DFT results

formula; symmetry; case; method; result; measured
TaTiC₂; R3̄m; Mo replacing Ti (MoTi) (site 2 of 3), with 25% molybdenum; DFT (PBEsol); N(E) within ~0.4 eV of E_F 0.325 states/eV per atom; -
Sn₂Si₆C₅Ge₃; Pm; neutral vacancy on the Si sublattice (VSi) (site 3 of 6), 32-atom host supercell, chemical potentials taken from the elemental phases; DFT (r2SCAN); formation energy E_f -1.59 eV; -
Bi₂YbO₄I; P4/mmm; -; DFT (r2SCAN); "a-axis length 3.890 Å; cell length c 9.716 Å"; a = 3.875, c = 9.548 Å (diffraction)
Pd6Se7Cl; P21/m; middle pair; MACE-MPA-0 (machine-learned potential); binding energy E_b of the defect pair (negative for attraction) 0.065 eV; -